DFT (PBE) gives Mn4GeP8 in I41/a, tetragonal a largest spin moment on one atom of 1.150 μB.
HSE06 hybrid DFT predicts that PbGeMo2Te6 in R3, rhombohedral has a largest spin moment on one atom of 2.331 μB.
r2SCAN meta-GGA predicts that BiSbV2O8 in Imm2, orthorhombic has a largest spin moment on one atom of 1.150 μB.
DFT (PBEsol) gives CrMnO4 in P21/m (+1.6% uniaxial strain along [001]) a largest spin moment on one atom of 2.790 μB, an energy relative to the unstrained cell of 0.877 meV/atom and a uniaxial stress, positive in tension of 1.980 GPa.
r2SCAN meta-GGA predicts that MgGdGa in P-62m, hexagonal has a largest spin moment on one atom of 7.093 μB.
r²SCAN+rVV10 predicts that Ni2Cu2N in P4/mmm, tetragonal (+1.6% uniaxial strain along [110], other dimensions held) has a largest spin moment on one atom of 0.558 μB.
PBE+U predicts that Gd3PtAu2In in Pnma has a largest spin moment on one atom of 6.970 μB.
revPBE predicts that GdYN2 in P-6m2, hexagonal has a largest spin moment on one atom of 6.894 μB.
HSE03 gives CoMgCr4O8 in F-43m, cubic (remark: not the ground state) a largest spin moment on one atom of 2.904 μB.
DFT-LDA predicts that EuZnSiSe4 in Ama2, orthorhombic (-0.5% biaxial strain in the (010) plane) has a largest spin moment on one atom of 6.622 μB, an energy relative to the unstrained cell of 0.325 meV/atom and a mean in-plane stress, positive in tension of -0.376 GPa.
PBEsol+U predicts that CaCoSi2O6 in C2/c, monoclinic has a largest spin moment on one atom of 2.656 μB. In the lab, it shows an ordered moment of 3.3 μB (for Co, neutron powder diffraction).
DFT (PBEsol) gives CsNiCl3 in P63/mmc, hexagonal (+2.4% uniaxial strain along [0001]) a largest spin moment on one atom of 1.448 μB, an energy relative to the unstrained cell of 2.301 meV/atom and a uniaxial stress, positive in tension of 1.225 GPa. When unstrained CsNiCl3 (P63/mmc) is measured, the ordered moment is 1.04 μB (for Ni, neutron scattering).
r²SCAN+rVV10 gives La2RuAlO6 in P4/mmm, tetragonal (at 3 GPa) (remark: doubtful) a largest spin moment on one atom of 0.751 μB.
HSE06 hybrid DFT gives Ba2FeNbO6 in Amm2 (spins alternating (100) planes) a largest spin moment on one atom of 4.041 μB.
r2SCAN meta-GGA predicts that Cs2Co4Zn2O7 in P42/mnm, tetragonal has a largest spin moment on one atom of 2.580 μB.
DFT (PBEsol) predicts that ilmenite-type MnSnO3 has a largest spin moment on one atom of 4.407 μB.